We ran DFT-HSE06 on InAsSe in Pnma and found that its calculated band gap is 1.25 eV. In the lab, Ba3In2O6 (I4/mmm) shows a band gap of 2.8 eV (tetragonal, powder). When Ba3In2O6 in I4/mmm is calculated with DFT-HSE06, the calculated band gap is 2.10 eV.